ZnMn [Pm3̄m] by r²SCAN (remark: doubtful) → volume per atom 14.4 A^3/atom; vs experimental value: volume 14.47 Å³/atom (diffraction)
ordered TaW₀.₅Mo₀.₅Al₆ [Pmmm] by PET-OMAD-S (machine-learned potential) → volume per atom 15.2 A^3/atom